Computed values

wurtzite AlN [P6_3mc, #186] by DFT-LDA -> average ε∞ 4.548, orientationally averaged refractive index in the long-wavelength limit 2.132, optical birefringence (extraordinary minus ordinary) 0.051 [lab value: electronic permittivity = 4.6, refractive index = 2.15 (at 413.3 nm)]
zinc-blende GaP by r²SCAN -> average ε∞ 9.363, orientationally averaged refractive index in the long-wavelength limit 3.060, optical birefringence (extraordinary minus ordinary) 0.000 [lab value: electronic permittivity = 8.9 (zincblende), refractive index = 3.02]
Zn3MgO4 [Amm2, #38], -1% uniaxial strain along [010] by GGA-PBE (remark: doubtful) -> average ε∞ 4.186, orientationally averaged refractive index in the long-wavelength limit 2.046
GaMgSe2I [P2/m, #10] by GGA-PBEsol (remark: doubtful) -> average ε∞ 8.163, orientationally averaged refractive index in the long-wavelength limit 2.857